Simulation summary

- Ti6PdAl in C2/m, monoclinic: r2SCAN cell volume per atom 16.5 Å³/atom
- LaRuIn4 in Cmcm, orthorhombic: r2SCAN cell volume per atom 23.9 Å³/atom
- Sr6Cu2In in Immm: r2SCAN cell volume per atom 36.8 Å³/atom
- YHf2B6 in P6/mmm, hexagonal: r2SCAN cell volume per atom 10.6 Å³/atom
- MnPd4PtP in P4/mmm: r2SCAN cell volume per atom 14.9 Å³/atom
- LaScAs2 in R-3m, rhombohedral: r2SCAN cell volume per atom 24.9 Å³/atom
- NaTbS2 in R-3m, rhombohedral: r2SCAN cell volume per atom 22.8 Å³/atom
- BaMg2Ag2In2 in R-3m, rhombohedral: r2SCAN cell volume per atom 26.1 Å³/atom
- TiNbNi in Fmmm, orthorhombic: r2SCAN cell volume per atom 15.1 Å³/atom
- C2H5N3OS in P21/c, monoclinic: r2SCAN+rVV10 cell volume per atom 10.1 Å³/atom [measured: volume 10.41 Å³/atom (100 K, diffraction)]
- Rb3PrAc2S6 in C2/m, monoclinic: r2SCAN+rVV10 cell volume per atom 31.5 Å³/atom
- CrPd2Au6 in C2/m: r2SCAN cell volume per atom 16.6 Å³/atom